Formula & Space group & Case & Functional & Remark & Highest Γ-point phonon frequency [cm^-1] & experimental value \\
\hline
cuprite (copper(I) oxide) & - & uniaxial strain ε = +1.5% along [001] & GGA-PBE & without LO-TO splitting & 623 & unstrained Cu2O (Pn-3m): highest zone-centre phonon 79 meV (Γ4- (Γ15-) mode) \\
B2 iron monoaluminide & - & (001) biaxial strain, ε = -0.8% & GGA-PBE & without LO-TO splitting & 353 & - \\
Hf2W3N5 & R-3m & - & PET-OMAD-S (machine-learned potential) & without LO-TO splitting & 567 & - \\
Li$_2$ZnCdP$_2$ & No. 115 & uniaxial strain ε = +1% along [100] & CHGNet 0.3.0 (machine-learned potential) & without LO-TO splitting & 298 & - \\
lonsdaleite germanium & - & (0001) biaxial strain, ε = +2.4% & GFN1-xTB (tight binding) & without LO-TO splitting & 217 & unstrained Ge (4-layer polytype, P63/mmc): highest zone-centre phonon 299 cm⁻¹ (powder, Raman) \\
AlSn & P63/mmc & on the lattice of GaSn & PET-MAD-S 1.6 (machine-learned potential) & without LO-TO splitting & 272 & - \\
Sc$_3$MoN & No. 221 & - & GGA-PBEsol & without LO-TO splitting & 458 & - \\
TeSe & No. 154 & - & PET-OMat-S+D3(BJ) (machine-learned potential) & without LO-TO splitting & 178 & - \\
germanium monosulfide & No. 160 & - & rev-vdW-DF2 & without LO-TO splitting & 192 & - \\
hafnium germanate & No. 113 & - & MACE-MPA-0 (machine-learned potential) & without LO-TO splitting & 780 & - \\
hexagonal gallium phosphide & - & - & GGA-PBE & without LO-TO splitting & 354 & GaP (F-43m): highest zone-centre phonon 364.2 cm⁻¹ (far-infrared ellipsometry) \\
CoAuSn$_8$ & No. 21 & - & GGA-PBE & without LO-TO splitting & 177 & - \\
AgCrS2 & R3m & -1% biaxial strain in the (0001) plane & GGA-PBEsol & without LO-TO splitting & 382 & - \\
GeSb$_2$Se$_4$ & No. 119 & - & LDA & without LO-TO splitting & 140 & - \\
vanadium ditelluride & - & ultrathin sheet & CHGNet 0.3.0 (machine-learned potential) & without LO-TO splitting & 229 & - \\
wurtzite SiGe & P63mc & -3% uniaxial strain along [11-20] & PET-OMAD-S (machine-learned potential) & without LO-TO splitting & 408 & Si0.5Ge0.5 (diamond-type random alloy, Fd-3m): highest zone-centre phonon 490 cm⁻¹ (film, 300 K, Raman scattering) \\